* BiAlO₃ (P4mm): DFT (PBEsol) calculated minimum direct band gap 2.415 eV
* Mo2N (P63/mmc): DFT (r2SCAN) V/N 12.0 Å³ per atom; vs measured: Mo2N (I41/amd): volume 11.76 Å³/atom (diffraction)
* Ba₂SrAs₂ (P3̄m1): DFT-LDA V/N 33.9 Å³ per atom
* ThCr2Si2-type SrCo₂Si₂, +1% equibiaxial strain in (001): DFT (r2SCAN) V/N 16.6 Å³ per atom
* NaCuHgSnSe₄ (I4̄), -2.4% equibiaxial strain in (110): DFT (r2SCAN) V/N 26.7 Å³ per atom
* Te₂Se (R3m), -3% equibiaxial strain in (0001): HSE06+D3(BJ) calculated E_gap 0.74 eV
* Tl₂PbCl₄ (C2/m): SevenNet-0 (machine-learned potential) (remark: doubtful: it relaxed to a cell whose proportions differ from the given one's by over 8%) enthalpy of formation -1.16 eV per atom
* La2Y3Ta2O12 (C2/m): SevenNet-l3i5 (machine-learned potential) bulk elastic modulus 143 GPa